{"compound": "ScTeH", "space_group": "P-6m2", "method": "GGA-PBEsol", "elastic Debye temperature [K]": 427.9}
{"compound": "In5Ni", "space_group": "P4/mmm", "method": "PET-OMat-S (machine-learned potential)", "volume [Å³/atom]": 23.6}
{"compound": "Mo3Cu", "space_group": "Immm", "method": "r²SCAN", "electron-phonon coupling constant λ": 0.679, "electrons' mean free path at 300 K [nm]": 3.831}
{"compound": "HfGe2SiO8", "space_group": "I-4m2", "method": "r²SCAN", "energy of formation [eV/atom]": -2.35}
{"compound": "Sc2HfInC", "space_group": "P4/mmm", "system": "+1% [110] uniaxial strain", "method": "r²SCAN", "density of states within about 0.2 eV of the Fermi level [states/eV per atom]": 0.394, "energy relative to the unstrained cell [meV/atom]": 1.209, "uniaxial stress, positive in tension [GPa]": 2.068}
{"compound": "Mg4ZnO5", "space_group": "R-3m", "system": "+0.8% biaxial strain parallel to (0001)", "method": "GGA-PBEsol", "volume [Å³/atom]": 9.5}
{"compound": "BaCaCu2AsP", "space_group": "C2/m", "method": "HSE", "remark": "doubtful", "calculated band gap [eV]": 0.24}
{"compound": "Bi2SiO5", "space_group": "Cmc21", "system": "-1.5% biaxial strain in the (100) plane", "method": "GGA-PBEsol", "energy relative to the unstrained cell [meV/atom]": 2.931, "mean in-plane stress, positive in tension [GPa]": -2.302}
{"compound": "In3GaSbPAs2", "space_group": "Cm", "method": "GGA-PBEsol", "longitudinal speed of sound in a polycrystal [km/s]": 4.101, "transverse speed of sound in a polycrystal [km/s]": 2.216, "elastic Debye temperature [K]": 244.0}
{"compound": "orthorhombic PtSi", "system": "-2% [001] uniaxial strain", "method": "r2SCAN+SOC", "volume [Å³/atom]": 14.9, "expt.": "unstrained PtSi (Pnma): volume = 14.95 Å³/atom (diffraction)"}
{"compound": "GaSbS2", "space_group": "P2/c", "method": "GGA-PBEsol", "volume [Å³/atom]": 21.4}
{"compound": "ScAsO4", "space_group": "Cmmm", "method": "GGA-PBEsol", "remark": "doubtful", "static permittivity": 19.0}
{"compound": "Sb2SSeTe", "space_group": "P21/m", "method": "HSE06+D3(BJ)", "calculated band gap [eV]": 0.45}
{"compound": "Ag3VSSe3", "space_group": "R3m", "method": "GGA-PBEsol", "remark": "doubtful", "static permittivity": 7.5}
{"compound": "IrRuGe", "space_group": "P-62m", "method": "r²SCAN", "density [g/cm³]": 13.90, "mean distance to the nearest neighbour [Å]": 2.431, "lattice constant a [Å]": 6.270, "lattice constant c [Å]": 3.850, "mean distance from the Ru site to its 11 nearest neighbours [Å]": 2.804}
{"compound": "SnPtS4", "space_group": "P-3m1", "system": "+1.5% [1-100] uniaxial strain", "method": "rev-vdW-DF2", "volume [Å³/atom]": 20.8}
{"compound": "BaPdO3", "space_group": "P63mc", "method": "SevenNet-0 (machine-learned potential)", "energy of formation [eV/atom]": -1.43}
{"compound": "GaAlNP", "space_group": "R3m", "system": "pressure: 6 GPa", "method": "SCAN+rVV10", "volume [Å³/atom]": 14.7}
{"compound": "Cd2Si2Bi3Sb", "space_group": "C2", "method": "SevenNet-l3i5 (machine-learned potential)", "shear modulus (Hill average) [GPa]": 6.71, "Young's modulus (Hill average) [GPa]": 18.87, "Poisson's ratio (Hill average)": 0.407, "longitudinal speed of sound in a polycrystal [km/s]": 2.623, "transverse speed of sound in a polycrystal [km/s]": 1.040, "elastic Debye temperature [K]": 107.8}
{"compound": "RbLiCdSeS", "space_group": "C2221", "method": "r²SCAN", "static permittivity": 10.1}
{"compound": "La2Pt2Al", "space_group": "Immm", "method": "GGA-PBEsol", "calculated band gap [eV]": 0.00}
{"compound": "In2AlSb3", "space_group": "Cmc21", "method": "PET-OMAD-S (machine-learned potential)", "mean lattice thermal conductivity at 300 K [W/(m K)]": 6.633, "mean lattice thermal conductivity at 300 K with a single isotope of each element [W/(m K)]": 6.658}
{"compound": "SrCdIn2Sn", "space_group": "I4mm", "method": "SevenNet-0 (machine-learned potential)", "shear modulus (Hill average) [GPa]": 2.99, "Young's modulus (Hill average) [GPa]": 8.71, "elastic constant C11 [GPa]": 33.79, "elastic constant C12 [GPa]": 30.39, "elastic constant C13 [GPa]": 30.69, "elastic constant C33 [GPa]": 42.43}
{"compound": "ZnSe", "space_group": "Fm-3m", "system": "+3% biaxial strain in the (001) plane, other dimensions held", "method": "DFT-LDA", "remark": "without LO-TO splitting", "top optical phonon [cm-1]": 101, "expt.": "unstrained ZnSe (zinc blende, F-43m): highest zone-centre phonon = 205 cm⁻¹ (powder, 300 K, Raman scattering)"}
{"compound": "FeIr5", "space_group": "Cmmm", "method": "r²SCAN", "lattice constant a [Å]": 3.835, "lattice constant b [Å]": 11.45, "lattice constant c [Å]": 3.813, "density [g/cm³]": 20.17, "mean distance to the nearest neighbour [Å]": 2.683, "shortest distance from Fe to its first shell of neighbours [Å]": 2.676}
{"compound": "MgZn3Si4O12", "space_group": "C2", "method": "r2SCAN+D3(BJ)-ATM", "calculated band gap [eV]": 4.26}
{"compound": "RhB2", "space_group": "Pmmn", "method": "rSCAN", "energy of formation [eV/atom]": -0.09}
{"compound": "Hf2NbBi", "space_group": "P4/mmm", "method": "GGA-PBEsol", "remark": "without LO-TO splitting", "top optical phonon [cm-1]": 197}
{"compound": "TaNbMoP3", "space_group": "Cm", "method": "PET-MAD-S 1.6 (machine-learned potential)", "energy of formation [eV/atom]": -0.92}
{"compound": "Sr2ZnO2Cl2", "space_group": "I4/mmm", "method": "HISS", "elastic Debye temperature [K]": 359.5}
{"compound": "Sc4SbGaN2", "space_group": "P-6m2", "method": "GGA-PBEsol", "elastic constant C33 [GPa]": 223.2, "elastic constant C44 [GPa]": 72.96, "Poisson's ratio (Hill average)": 0.239, "longitudinal speed of sound in a polycrystal [km/s]": 6.465, "transverse speed of sound in a polycrystal [km/s]": 3.785, "elastic Debye temperature [K]": 496.8}
{"compound": "LaTlSSe", "space_group": "P-6m2", "method": "MS-PBEl", "volume [Å³/atom]": 31.4}